1. C₄H₉PO₄S (Pc): SevenNet-l3i5+D3(BJ) (machine-learned potential) formation energy -0.5 eV per atom
2. Cd₄S₃Se₃Sn₂ (Cm): MACE-MPA-0 (machine-learned potential) volume 24 Å³ per atom
3. BCZr₂ (Cmcm): PET-OMat-S (machine-learned potential) shear modulus (Hill average) 118.5 GPa, Young's modulus (Hill average) 292.8 GPa, Poisson's ratio (Hill average) 0.235, longitudinal speed of sound in a polycrystal 7.357 km/s, transverse speed of sound in a polycrystal 4.330 km/s, elastic Debye temperature 600.4 K
4. AuNiPd₄Sn₂ (Pmmm): r²SCAN volume 16 Å³ per atom
5. Au₄V (C2/m), (100) plane strained biaxially by +3%, remaining dimensions unchanged: LDA density of states within about 0.4 eV of the Fermi level 0.819 states/eV per atom, largest spin moment on one atom 2.252 μB [observed: unstrained Au4V (I4/m): ordered moment 1 μB (for V, pulsed-field magnetization)]
6. AgTmS2 (R-3m), on the lattice of KTmS2: PBEsol+SOC net magnetic moment 0.4 μB per atom
7. Co₃W (Pm3̄n): PBEsol density of states within about 0.2 eV of the Fermi level 1.078 states/eV per atom, spin polarisation near the Fermi level -77.54 %, shear modulus (Hill average) 74.29 GPa, Young's modulus (Hill average) 204.7 GPa, elastic constant C11 470.4 GPa, elastic constant C12 184.3 GPa
8. Co₂FeRh (I4̄m2): PBEsol lowest optical phonon at the zone centre (negative if imaginary) 159.8 cm⁻¹
9. I₅TlZn₂ (C2), in the CsZn₂I₅ lattice: SCAN (remark: doubtful) hole mass (harmonic mean over directions) 1.821 m_e
10. Cl₂HgO₂PbSr (Cm): r²SCAN bulk modulus 43 GPa
11. HfN₂SiV₄ (P6̄m2): SevenNet-0 (machine-learned potential) (remark: doubtful: the cell is unstable against strain in DFT) elastic constant C44 40.68 GPa, Poisson's ratio (Hill average) 0.394, longitudinal speed of sound in a polycrystal 5.653 km/s, transverse speed of sound in a polycrystal 2.361 km/s, elastic Debye temperature 343.0 K
12. C₄H₄O₂ (P2₁), +1% biaxial strain parallel to (001): HSE06+D3 volume 10 Å³ per atom [observed: unstrained C4H4O2 (P21): volume 10.77 Å³/atom (262 K, diffraction)]
13. C₁₀H₁₈Br₂N₄S₂Sn (P1̄), external pressure of 2 GPa: r2SCAN+D3(BJ) calculated smallest direct gap 3.813 eV
14. NpCuPO (P4/nmm), +1.6% uniaxial strain along [001]: HSE06 calculated band gap 0.0 eV
15. HoSe (I4/mmm): GAM net magnetic moment 0.0 μB per atom
16. AlO₄W (Pmmm): PBEsol density of states within about 0.4 eV of the Fermi level 0.201 states/eV per atom, energy relative to the P21/c order 89.93 meV/atom
17. IrNb (P4/mmm), -1.6% biaxial strain parallel to (100): PBEsol+DMFT largest lasting moment of a d shell in the paramagnet 0.130 μB, largest instantaneous moment of a d shell 1.712 μB, mass enhancement of the quasiparticles 1.073
18. In4Ga2P3As3 (P3m1): HSE06 formation energy -0.4 eV per atom
19. C10H6F6N2O2 (P-1): HSE06+D3(BJ) (remark: doubtful) hole mass (harmonic mean over directions) 7.005 m_e
20. Cu₂GePbS₂Se₂ (C2): HSE12 calculated smallest direct gap 2.581 eV
21. C5H3ClN2O2 (P1): r2SCAN+D4 calculated band gap 2.8 eV
22. AlMn₂Si (I4/mmm), FM: r2SCAN-L calculated band gap 0.0 eV
23. Ir₂Pb₇Sn (Cm), +1% biaxial strain parallel to (001): PBEsol calculated band gap 0.0 eV
24. BiCaLi (P6₃/mmc): SevenNet-0 (machine-learned potential) (remark: without LO-TO splitting) highest zone-center phonon frequency 324 cm⁻¹